First-principles data

Compound  Space group  System  Functional  Remark  Result  experiment
antiperovskite Co3InN  -  -  HSE  -  total magnetic moment per atom 0.64 μB/atom  -
Sn3S3Se2Te  No. 156  -  r²SCAN  -  DOS near EF (about ±0.2 eV) 0.148 states/eV per atom  -
Pb2Sn2Se2STe  Cm  +2% biaxial strain in the (001) plane  r²SCAN  -  calculated min. direct gap 0.511 eV  -
B-V2O5  C2/c  +1.5% biaxial strain in the (010) plane  GGA-PBEsol  -  static dielectric constant κ 93.9  unstrained V2O5 (Pmmn): static permittivity 13.8
scheelite-type ScVO4  I41/a  -  mBEEF  -  calculated min. direct gap 2.774 eV  ScVO4 (I41/amd): optical gap 3.49 eV (77 K, lowest band of the luminescence excitation spectrum)
LaNaOS  No. 129  -  r²SCAN  -  formation energy from the elements -2.58 eV atom⁻¹  -
alpha-Ta2C  -  +2.4% shear strain between [11-20] and [1-100]  HSE  without LO-TO splitting  maximum zone-center phonon frequency (no LO-TO splitting) 697 cm-1  -
Ti2PdSi2  Immm  -  DFT-LDA  -  formation energy from the elements -0.81 eV atom⁻¹  -
Sr7CaP4  R3m  -  r2SCAN+SOC  -  volume per atom 41.9 Å³ per atom  -
Zn3Al  No. 65  -  r²SCAN  -  lattice parameter a 5.417 Å; lattice parameter b 7.704 Å; c-axis length 2.848 Å; mass density 6.236 g/cm^3; mean nearest-neighbor separation 2.708 Å  -
AsSeF  No. 11  -  r²SCAN  -  hole conductivity effective mass (directional harmonic mean) 0.582 m₀  -
EuLaPt2Zn2  No. 164  -  r²SCAN  -  total magnetic moment per atom 1.20 μB/atom  -